With PBE, we obtain for CsCuHfTe3 (Cmcm, orthorhombic) a net magnetic moment μ of 0.00 μ_B/atom.

With r2SCAN, we obtain for CePtSi3 (I4mm, tetragonal) a highest magnetic moment on any atom of 0.91 μ_B, a μ_0M_s of 0.12 T, an absolute spin polarisation at the Fermi level of 43 % and an energy advantage of parallel spin alignment over the best alternative arrangement of 3 meV per magnetic atom.

Calculations on Li2MnTeSe (I2_12_12_1, orthorhombic) with HSE06 yield a highest magnetic moment on any atom of 4.40 μ_B, a μ_0M_s of 0.00 T and an energy advantage of parallel spin alignment over the best alternative arrangement of -48 meV per magnetic atom.

With r2SCAN, we obtain for SrSiO3 (P2_12_12_1, orthorhombic) a net magnetic moment μ of 0.00 μ_B/atom.

Calculations on Cu4Mn3O8 (I4/mmm, tetragonal) with r2SCAN+U yield a highest magnetic moment on any atom of 4.24 μ_B, a μ_0M_s of 0.54 T, an absolute spin polarisation at the Fermi level of 18 % and an energy advantage of parallel spin alignment over the best alternative arrangement of 40 meV per magnetic atom.

Calculations on BaSc2Se4 (Cmcm, orthorhombic) with r2SCAN yield a crystal density of 4.96 g cm⁻³, an energy above the convex hull of competing phases of 39 meV/atom and a crystal binding energy relative to isolated atoms of 4.97 eV per atom.

With r2SCAN+rVV10, we obtain for Tl2HgBr4 (Fd-3m) an average volume per atom of 37.3 Å³ per atom.

With a learned potential, on a structure that the potential relaxed and DFT didn't, we obtain for PtAl3 (Cmcm, orthorhombic) a MLIP-relaxed volume (no DFT relaxation) of 16.15 Å³ per atom and a ΔE_MLIP vs. competing phases (MLIP-relaxed, not DFT-relaxed) of 48 meV/atom.

Calculations on orthoferrite SmFeO3 (Pnma) with r2SCAN yield a crystal density of 7.26 g cm⁻³ and an energy above the convex hull of competing phases of -15 meV/atom. When SmFeO3 (Pnma) is measured, the density is 7.26 g/cm³ (orthorhombic).

With r2SCAN+U, we obtain for Li2NiTiO4 (P2/m, monoclinic) a net magnetic moment μ of 0.00 μ_B/atom.

With PBE, we obtain for EuMg2Bi2 (P-3m1) an average volume per atom of 31.8 Å³ per atom. Experimentally, it has a volume of 30.90 Å³/atom (173 K, diffraction).

With r2SCAN, we obtain for KIr2Sb2 (I4/mmm) a net magnetic moment μ of 0.00 μ_B/atom.